Task: estimate the DFT (PBEsol) result for Pt2GeSi [Pmn21].
Answer: mean atomic volume 15.5 Å³ per atom

Task: estimate the HSE06@PBE result for trigonal Y₂AlN₃ (yttrium aluminum nitride) [P3̄m1] (at 8 GPa).
Answer: calculated minimum direct energy gap 2.550 eV

Task: estimate the DFT (PBEsol) result for orthorhombic V₂SeS [Pmmn] (-1.6% biaxial strain in the (010) plane).
Answer: density of states within about 0.2 eV of the Fermi energy 0.833 states/eV per atom, strain energy 5.391 meV atom⁻¹ and direction-averaged in-plane stress σip (positive for tension) -3.812 GPa

Task: estimate the r2SCAN meta-GGA result for monoclinic GaAlS₃ (gallium aluminum sulfide) [C2/m].
Answer: unit-cell edge length a 15.37 Å, lattice constant b 3.615 Å, lattice constant c 6.980 Å, crystallographic density Dx 3.388 g cm⁻³, mean nearest-neighbour distance 2.293 Å and β angle of the conventional unit cell 102.8 °

Q: What does r2SCAN meta-GGA give for hexagonal TaPbSe₂ (tantalum lead selenide) [P6̄m2]?
A: The lowest zone-center optical phonon frequency (negative if imaginary) is 21.89 cm-1.

Task: estimate the PBE+D3(BJ) result for trigonal Zr₂TiS₃Se₃ [P3m1] (remark: doubtful).
Answer: mean atomic volume 21.8 Å³ per atom

Q: What does DFT (PBEsol) give for ZnHgSSe [R3m] (+0.5% biaxial strain in the (0001) plane)?
A: The unit-cell edge length a is 4.090 Å, the lattice constant c is 19.88 Å, the crystallographic density Dx is 6.521 g cm⁻³, the mean nearest-neighbour distance is 2.408 Å, the min. Hg–1NN distance is 2.540 Å and the longest Hg–X distance (X = first-shell neighbor) is 2.636 Å.

Q: What does HSE06@PBE give for rhombohedral Li₂SnWO₆ (lithium tin tungsten oxide) [R3]?
A: The calculated minimum direct energy gap is 4.772 eV.

Task: estimate the DFT (PBEsol) result for KLaBiTaO6 [P4mm].
Answer: harmonic mean of the directional hole effective masses 0.778 m0

Task: estimate the DFT (PBE) result for Ga5AsSb4 [Imm2].
Answer: mean atomic volume 28.7 Å³ per atom

Task: estimate the DFT (PBEsol) result for PtCu3Al8 [C222].
Answer: longest Cu–X distance (X = first-shell neighbor) 2.618 Å

Task: estimate the PET-OMat-S (machine-learned potential) result for trigonal WMoN₂ (tungsten molybdenum nitride) [P3̄m1] (+0.8% biaxial strain in the (0001) plane).
Answer: strain energy 2.660 meV atom⁻¹ and direction-averaged in-plane stress σip (positive for tension) 5.185 GPa

Task: estimate the r2SCAN meta-GGA result for rhombohedral HZO (HfZrO₄) [R3̄m] (at 1.5 GPa).
Answer: electron band mass 0.95 m0

Task: estimate the DFT (PBE) result for cubic HfPtSi (hafnium platinum silicide) [F4̄3m].
Answer: single-crystal elastic constant C44 80.82 GPa, Poisson's ratio from the Hill-averaged bulk and shear moduli 0.322, polycrystalline longitudinal sound velocity 4.615 km/s, transverse acoustic velocity vT in polycrystalline form 2.364 km/s and θD from the mean sound velocity 296.1 K

Task: estimate the r2SCAN+D3(BJ) result for hexagonal antimony triiodide (SbI₃) [P6₃].
Answer: unit-cell edge length a 7.484 Å, lattice constant c 7.168 Å, crystallographic density Dx 4.799 g cm⁻³, mean nearest-neighbour distance 2.803 Å, min. I–1NN distance 2.803 Å and longest I–X distance (X = first-shell neighbor) 3.475 Å
Experimentally, SbI3 (R-3) has a density of 4.92 g/cm³ (290 K).

Task: estimate the DFT (PBEsol) result for YSc2N3 [Immm] (-0.5% uniaxial strain along [100]).
Answer: longest Sc–X distance (X = first-shell neighbor) 2.316 Å and mean transverse strain ε_trans 0.097 %

Task: estimate the r2SCAN meta-GGA result for ScInGa2O6 [R3].
Answer: calculated minimum direct energy gap 3.238 eV

Task: estimate the CHGNet 0.3.0 (machine-learned potential) result for orthorhombic Hf-Ta compound HfTa₃ [Cmmm] (-3% uniaxial strain along [001]).
Answer: mean atomic volume 19.2 Å³ per atom

Task: estimate the PBE0@PBE result for Ge4SSe2Te [Pm] (-1% biaxial strain in the (001) plane).
Answer: calculated minimum direct energy gap 1.712 eV

Q: What does DFT (PBEsol) give for FeF2 [P42/mnm] (+2% uniaxial strain along [110]) (remark: not the ground state)?
A: The mean atomic volume is 11.8 Å³ per atom.
As measured, unstrained FeF2 (P42/mnm) has a volume of 12.16 Å³/atom (diffraction).

Q: What does DFT (PBE) give for LiGaSe2 [R3m] (+1.2% shear strain between [1-100] and [0001])?
A: The lowest zone-center optical phonon frequency (negative if imaginary) is 52.76 cm-1.

Q: What does r2SCAN meta-GGA give for bütschliite K₂CaC₂O₆ (-1.5% biaxial strain in the (0001) plane)?
A: The electron band mass is 0.79 m0.

Q: What does HSE06 hybrid DFT give for Li3CuF6 [Pna21]?
A: The calculated VBM–CBM gap is 3.73 eV.

Task: estimate the EAM (force field) result for tetragonal Ni-Ag-Cu compound NiAg₂Cu₄ [I4mm] (remark: doubtful: it relaxed to a cell whose proportions differ from the given one's by over 8%).
Answer: mean atomic volume 13.6 Å³ per atom